Simulation summary

[PBEsol] AgK5S3 (P-62m, hexagonal): volumetric mass density = 2.305 g/cm³, ⟨d_NN⟩ = 2.852 Å, a-axis length = 8.456 Å, unit cell dimension c = 4.647 Å, mean first-shell distance ⟨R⟩ for the S site = 2.478 Å
[PBE] AgCuGeTe3 (Cm, monoclinic): volumetric mass density = 5.837 g/cm³, ⟨d_NN⟩ = 2.622 Å, a-axis length = 14.42 Å, lattice parameter b = 4.423 Å, unit cell dimension c = 6.180 Å, cell angle beta (conventional cell) = 115.2 °
[r²SCAN] cubic dicalcium silicide: volumetric mass density = 1.952 g/cm³, ⟨d_NN⟩ = 3.104 Å, a-axis length = 7.168 Å, mean distance between the calcium site and the 4 closest atoms = 3.104 Å [measured: Ca2Si (Pnma): density 2.12 g/cm³ (X-ray density)]
[PBE+D3(BJ)] Hf3S4Se2 (P3m1): volumetric mass density = 6.759 g/cm³, ⟨d_NN⟩ = 2.569 Å, a-axis length = 3.642 Å, unit cell dimension c = 17.57 Å
[rev-vdW-DF2] SeTe3TiW (P3m1, trigonal): volumetric mass density = 7.660 g/cm³, ⟨d_NN⟩ = 2.687 Å, a-axis length = 3.567 Å, unit cell dimension c = 13.65 Å, mean distance between the titanium site and the 6 closest atoms = 2.676 Å
[PBEsol] C5Nb3Ta2 (P-6m2, hexagonal): volumetric mass density = 10.27 g/cm³, ⟨d_NN⟩ = 2.254 Å, a-axis length = 3.025 Å, unit cell dimension c = 14.29 Å, mean distance between the carbon site and the 6 closest atoms = 2.257 Å
[PBEsol] sodium antimony hexafluoride (Fm-3m, cubic): volumetric mass density = 2.919 g/cm³, ⟨d_NN⟩ = 1.952 Å, a-axis length = 8.382 Å, mean distance between the antimony site and the 6 closest atoms = 1.904 Å [measured: a = 8.203 Å]
[PBEsol] hexagonal yttrium sesquioxide (P-3m1, trigonal): volumetric mass density = 5.659 g/cm³, ⟨d_NN⟩ = 2.257 Å, a-axis length = 3.637 Å, unit cell dimension c = 5.785 Å, minimum nearest-neighbour distance for Y = 2.185 Å [measured: Y2O3 (Ia-3): density 5.01 g/cm³ (298 K)]